Calculated properties

Calculations on In2Ga2As2PSb (space group Cmm2) with PBEsol yield a volume of 26.1 Å³ per atom.

Calculations on Hf3VC4 (space group Pmmm) with HSE06 (remark: doubtful: it includes the strain energy of another functional's geometry) yield a formation energy of -0.81 eV per atom.

With SCAN0, we obtain for Al3PAs2 (space group Pmm2) a theoretical band gap of 2.76 eV.

Calculations on Rb2TiCl4Br2 (space group I4/mmm) with r2SCAN yield a formation energy of -2.02 eV per atom.

With PET-OMAD-S (machine-learned potential), we obtain for CdInPS (space group R3m) a volume of 25.1 Å³ per atom.

With r2SCAN, we obtain for Al2SSe2 (space group Cc) (biaxially strained by +1% in the (010) plane) an energy relative to the unstrained cell of 1.123 meV/atom and a mean in-plane stress, positive in tension of 0.733 GPa.

With PBEsol, we obtain for YNbN2 (space group P63/mmc) a volume of 11.9 Å³ per atom.

Calculations on CsAgH4N2 (space group Pm) with PBEsol yield an electron effective mass of 0.46 electron masses.

With PBEsol, we obtain for ScIn4N5 (space group I-4m2) a theoretical smallest direct gap of 0.322 eV.

Experimentally, AlSb (F-43m) has a volume of 28.86 Å³/atom (diffraction). With HSE06, we obtain for B3 AlSb a volume of 29.4 Å³ per atom.

Calculations on CaLaSi2 (space group Cmcm) with LDA yield a density of states within about 0.2 eV of the Fermi level of 0.559 states/eV per atom.

With PBEsol, we obtain for TaRhNi4 (space group F-43m) a bulk modulus of 263 GPa.

Calculations on SrH2Se2 (space group C2/m) with r2SCAN+D3(BJ) yield a highest zone-centre vibration of the computed cell of 2410 cm⁻¹.

Calculations on MgBeGe2As4 (space group I-4) with r2SCAN (remark: without LO-TO splitting) yield a highest zone-center phonon of 475 cm⁻¹.

With MACE-MPA-0 (machine-learned potential), we obtain for MgGeSbAsO8 (space group Cm) a formation energy of -1.66 eV per atom.

Calculations on Au4Ag2ZnCd (space group I4/mmm) with SCAN+rVV10 yield a density of states within about 0.2 eV of the Fermi level of 0.272 states/eV per atom.